Computed values

[PET-OMat-S (machine-learned potential)] Ca2OSe in I-42d: frequency of the lowest Γ-point optical mode (negative values denote imaginary frequencies) = 68.58 cm⁻¹
[PET-OMat-S (machine-learned potential)] YScAu2Ge2 in P3m1, +1.6% biaxial strain in the (0001) plane (remark: without LO-TO splitting): ω_max(Γ) = 219 cm⁻¹
[PBEsol] SnGe₂S₆ in Fdd2: hole effective mass mh* harmonically averaged over directions = 1.794 m_e, G_Hill = 5.69 GPa, isotropic Young's modulus in the Voigt–Reuss–Hill (VRH) scheme = 13.97 GPa, Poisson's ratio (Voigt–Reuss–Hill average) = 0.228, longitudinal sound speed in the polycrystalline material = 2.348 km s⁻¹
[r2SCAN+D3(BJ)] SrSeS in Cmcm: calculated minimum direct band gap = 1.154 eV
[TM] MnFe₇ in Fm3̄m: V/N = 11.9 A^3/atom
[HSE06] Al3InS2Se4 in P1: calculated E_gap = 2.92 eV
[PET-OMAD-S (machine-learned potential)] alpha-BeO, [0001] axis strained uniaxially by -2.25%: V/N = 6.8 A^3/atom [measured: unstrained BeO (P63mc): volume 6.90 Å³/atom (diffraction)]
[PBEsol] TiIr₅ in Cmmm: calculated E_gap = 0.00 eV
[HSE06] Ba₂Zn₄Bi₃P in C222, -1.5% equibiaxial strain in (001): calculated E_gap = 0.00 eV
[MACE-MPA-0 (machine-learned potential)] TiFeIrIn in F4̄3m: V/N = 15.4 A^3/atom
[LAK] SnPb₃ in Pm3̄m: V/N = 33.8 A^3/atom
[PBEsol] MoPtO4 in I41md, on the lattice of MnPtO4: calculated E_gap = 0.00 eV
[PBEsol] ordered AlAs₀.₅Sb₀.₅ in P3m1, -3.6% equibiaxial strain in (101̄0): frequency of the lowest Γ-point optical mode (negative values denote imaginary frequencies) = 38.94 cm⁻¹
[r2SCAN] TaNbBi2 in Pmm2, +2% biaxial strain in the (010) plane: first-shell Nb bond distance (max.) = 2.896 angstrom, out-of-plane strain normal to (010) = -2.498 %
[GFN1-xTB (tight binding)] wurtzite GaAs in P63mc: V/N = 24.1 A^3/atom [measured: GaAs (F-43m): volume 22.59 Å³/atom (diffraction)]
[WC] Mg₄TaO₅ in I4/m (remark: doubtful: it includes the strain energy of another functional's geometry): formation energy per atom = -2.22 eV per atom
[BEEF-vdW] ScGaTe₃ in Cmc2₁: calculated E_gap = 0.35 eV
[PBEsol] Zr₃Nb₃N₄ in R32 (remark: without LO-TO splitting): ω_max(Γ) = 598 cm⁻¹
[MACE-MPA-0 (machine-learned potential)] BaAu₃Ag₂ in P6/mmm: G_Hill = 20.91 GPa, isotropic Young's modulus in the Voigt–Reuss–Hill (VRH) scheme = 56.51 GPa, elastic stiffness constant C11 = 82.50 GPa, elastic stiffness constant C12 = 46.90 GPa, elastic stiffness constant C13 = 50.55 GPa, elastic stiffness constant C33 = 119.5 GPa
[HSE06] TaTiZnGa in I4̄m2: Debye temperature from elastic constants = 370.1 K
[WC] ZrSc₇Bi₄ in I4̄2m (remark: doubtful: it includes the strain energy of another functional's geometry): formation energy per atom = -0.61 eV per atom
[HSE06] LaZnAl in Imm2, +2% equibiaxial strain in (001): near-Fermi-level density of states (DOS, window half-width ≈ 0.2 eV) = 0.308 states/eV per atom, E_strain = 6.686 meV/atom, mean in-plane stress σ∥ (positive = tensile) = 2.291 GPa
[PBEsol] Fe₂Pd₄CuPt in Cmmm, P = 12 GPa: frequency of the lowest Γ-point optical mode (negative values denote imaginary frequencies) = 64.29 cm⁻¹
[PET-OMat-S (machine-learned potential)] WNi4 in R-3m (remark: without LO-TO splitting): ω_max(Γ) = 280 cm⁻¹